Calculations on monoclinic NiP<sub>2</sub> ((100) plane strained biaxially by -0.8%) with PBEsol yield a softest optical mode frequency at q = 0 (negative if unstable) of 95.05 cm^-1.
Calculations on half-Heusler FeSbV (cell parameters taken from NbFeSb) with PET-OMat-S (machine-learned potential) yield a softest optical mode frequency at q = 0 (negative if unstable) of 179.8 cm^-1.
With SevenNet-0 (machine-learned potential), we obtain for LaNaO<sub>6</sub>Zr<sub>2</sub> (No. 44) ((001) plane strained biaxially by +2.4%) a softest optical mode frequency at q = 0 (negative if unstable) of -41.29 cm^-1.
With MACE-MPA-0+D3(BJ) (machine-learned potential), we obtain for AlCuO<sub>6</sub>Ti<sub>2</sub> (No. 146) a softest optical mode frequency at q = 0 (negative if unstable) of 84.35 cm^-1.
Calculations on BiLaO<sub>6</sub>Sc<sub>2</sub> (No. 155) with MACE-MPA-0 (machine-learned potential) yield a softest optical mode frequency at q = 0 (negative if unstable) of -112.3 cm^-1.
With PBEsol, we obtain for hcp Ti a softest optical mode frequency at q = 0 (negative if unstable) of 123.0 cm^-1.
With r²SCAN, we obtain for a nanosheet of Br<sub>2</sub>Fe (biaxial in-plane strain ε = +1%) a softest optical mode frequency at q = 0 (negative if unstable) of -39.55 cm^-1.
Calculations on SeTeZn<sub>2</sub> (No. 156) with Stillinger-Weber (force field) yield a softest optical mode frequency at q = 0 (negative if unstable) of 44.22 cm^-1.
With PET-OMat-S+D3(BJ) (machine-learned potential), we obtain for GeN<sub>4</sub>SiSn (No. 6) a softest optical mode frequency at q = 0 (negative if unstable) of 75.76 cm^-1.
Calculations on CuLiNa<sub>2</sub>Se<sub>2</sub> (No. 187) with PET-OMAD-S (machine-learned potential) yield a softest optical mode frequency at q = 0 (negative if unstable) of 62.72 cm^-1.
With PET-OMat-S+D3(BJ) (machine-learned potential), we obtain for AsCdPRb<sub>4</sub> (No. 160) a softest optical mode frequency at q = 0 (negative if unstable) of 30.76 cm^-1.
With PBEsol, we obtain for wurtzite GeSi (No. 186) (-0.75% uniaxial deformation along [1-100]) a softest optical mode frequency at q = 0 (negative if unstable) of 67.61 cm^-1.
Calculations on layered hexagonal AlN (+2.4% uniaxial deformation along [0001]) with PBE (remark: doubtful) yield a softest optical mode frequency at q = 0 (negative if unstable) of -153.2 cm^-1.
Calculations on Cd2ZnSeTe2 (P3m1) with PBEsol yield a softest optical mode frequency at q = 0 (negative if unstable) of 19.63 cm^-1.
Calculations on Sc2AlN3 (I-4m2) with MACE-MPA-0 (machine-learned potential) (remark: doubtful: it relaxed to a cell whose proportions differ from the given one's by over 8%) yield a softest optical mode frequency at q = 0 (negative if unstable) of 195.3 cm^-1.
With MACE-MPA-0+D3(BJ) (machine-learned potential), we obtain for InSb<sub>3</sub>Se<sub>2</sub>Te<sub>4</sub> (No. 8) a softest optical mode frequency at q = 0 (negative if unstable) of 40.56 cm^-1.
Calculations on FePdTi (No. 74) with PET-OMat-S (machine-learned potential) yield a softest optical mode frequency at q = 0 (negative if unstable) of -36.71 cm^-1.
Calculations on BInSb<sub>2</sub> (No. 115) with PBEsol yield a softest optical mode frequency at q = 0 (negative if unstable) of 33.42 cm^-1.
With SevenNet-l3i5 (machine-learned potential), we obtain for Ta2NbN3 (R32) (+0.8% biaxial strain in the (10-10) plane) a softest optical mode frequency at q = 0 (negative if unstable) of 146.7 cm^-1.
Calculations on LiGaS2 (Pmmm) (on the lattice of LiAlS2) with PBEsol yield a softest optical mode frequency at q = 0 (negative if unstable) of -151.7 cm^-1.
Calculations on VCr2Sn (Fm-3m) with SevenNet-0 (machine-learned potential) yield a softest optical mode frequency at q = 0 (negative if unstable) of 45.57 cm^-1.
Calculations on In2GaSb2As (Imm2) with MACE-MPA-0 (machine-learned potential) yield a softest optical mode frequency at q = 0 (negative if unstable) of 47.36 cm^-1.
In the lab, Al0.5Ga0.5N (alloy, P63mc) shows an electronic permittivity of 4.4 (film, in the basal plane, infrared ellipsometry). Calculations on CuAu-ordered GaAlN2 (P-4m2) (-3% uniaxial strain along [001]) with PBEsol yield a softest optical mode frequency at q = 0 (negative if unstable) of 258.5 cm^-1 and a one-third of the trace of the high-frequency dielectric tensor of 5.200.
Calculations on ZB AsGa ((110) plane strained biaxially by -1.5%) with LDA yield a softest optical mode frequency at q = 0 (negative if unstable) of 276.2 cm^-1.
Calculations on NiSi<sub>2</sub> (No. 225) (uniaxially strained by +3% along [001], zero transverse strain) with PET-MAD-S 1.6 (machine-learned potential) yield a softest optical mode frequency at q = 0 (negative if unstable) of 286.1 cm^-1.
Calculations on Mg<sub>4</sub>S<sub>3</sub>Te (No. 156) with MACE-MPA-0 (machine-learned potential) yield a softest optical mode frequency at q = 0 (negative if unstable) of 38.94 cm^-1.
Calculations on Hg<sub>2</sub>Pt (No. 123) (uniaxially strained by +3% along [110], zero transverse strain) with PET-MAD-S 1.6 (machine-learned potential) yield a softest optical mode frequency at q = 0 (negative if unstable) of 44.55 cm^-1.
With PBE, we obtain for GeHfO<sub>4</sub> (No. 115) a softest optical mode frequency at q = 0 (negative if unstable) of 30.60 cm^-1.
With PBE, we obtain for SiZr<sub>2</sub> (No. 166) a softest optical mode frequency at q = 0 (negative if unstable) of 174.8 cm^-1.
As measured, unstrained ClKO3 (monoclinic, P21/m) has a refractive index of 1.409 (at 589 nm, lower of two listed indices). Calculations on monoclinic ClKO<sub>3</sub> (sheared by +2.25% between the [100] and [010] axes) with r²SCAN+D4 yield a softest optical mode frequency at q = 0 (negative if unstable) of 56.64 cm^-1, a one-third of the trace of the high-frequency dielectric tensor of 2.267 and a long-wavelength refractive index n<sub>∞</sub> averaged over polarisation directions of 1.506.
With PBE, we obtain for BiO<sub>2</sub>Rb (No. 15) a softest optical mode frequency at q = 0 (negative if unstable) of 54.33 cm^-1.
Calculations on CdHgSTe (No. 156) with PET-OMat-S (machine-learned potential) yield a softest optical mode frequency at q = 0 (negative if unstable) of 16.61 cm^-1.